Experiment gives unstrained GaAs (F-43m) a highest zone-centre phonon of 269 cm⁻¹ (far-infrared ellipsometry).
Task: estimate the SevenNet-0 (machine-learned potential) result for zinc-blende GaAs (F-43m) (+0.8% uniaxial strain along [110]) (remark: without LO-TO splitting).
Answer: highest phonon wavenumber at q = 0 (without LO–TO splitting) 217 cm^-1

Task: estimate the LDA result for orthorhombic V2HfMoSe8 (Cmmm, no. 65).
Answer: net magnetic moment μ 0.1 Bohr magnetons per atom

Q: What does GFN1-xTB (tight binding) give for trigonal LiMo3S6 (P-3m1, no. 164)?
A: The DOS within ~0.2 eV of E_F is 0.672 states/eV per atom.

Task: estimate the r2SCAN result for Sr3Hf2RuO9 (P4/mmm) (on the lattice of Sr3Ti2RuO9).
Answer: avg. NN distance r_NN 2.103 Å and mean Hf-site bond distance (CN = 6) 1.968 Å

Q: What does SevenNet-l3i5 (machine-learned potential) give for orthorhombic Ag5NiSn2 (Pmm2, no. 25) ([001], [010] shear strain component = +4.5%)?
A: The E(ε) − E(0) is 1.704 meV atom⁻¹ and the τ_shear is 0.678 GPa.

Task: estimate the HSE06+D3(BJ)-ATM result for orthorhombic CsAuCuCl3 (Ama2, no. 40).
Answer: calculated bandgap energy 2.4 eV

Q: What does r2SCAN+rVV10 give for SnCdSSe (P4/mmm)?
A: The DOS within ~0.4 eV of E_F is 0.145 states/eV per atom.

Q: What does PBE give for dolomite-type CaB2SnO6 (under an applied pressure of 4 GPa) (remark: doubtful)?
A: The orientationally averaged effective hole mass (harmonic average) is 2.547 m0.